| Formula | Symmetry | Case | Method | Remark | Result | experiment |
|---|---|---|---|---|---|---|
| HfF4 | Fdd2 | - | r2SCAN | - | static relative permittivity 9 | - |
| AlInPAs | R3m | under biaxial strain of +1% in the (0001) plane | MS2 | - | theoretical bandgap 1.7 eV | - |
| CdZn3SSe3 | P3m1 | - | r²SCAN+D4 | - | theoretical E_g^dir 1.406 eV | - |
| Mo2Ta | Cmmm | - | mBEEF | doubtful: it includes the strain energy of another functional's geometry | formation energy -0.2 eV per atom | - |
| BaHCl2 | P2/m | - | N12 | - | average electron effective mass 0.71 m_0 | - |
| CdMg5Se6 | P31m | - | PBEsol | - | formation energy -1.1 eV per atom | - |
| GePTe3 | R-3 | under biaxial strain of -3% in the (0001) plane | vdW-DF3-opt2 | - | strain energy 13.73 meV atom⁻¹; direction-averaged in-plane stress σ_ip (positive for tension) -2.573 GPa | - |
| AlAgSe2 | P3m1 | +1.5% strain applied along the [1-100] axis | PBE0 | - | V/N 22 Å³/atom | unstrained AlAgSe2 (I-42d): volume 23.83 Å³/atom (diffraction) |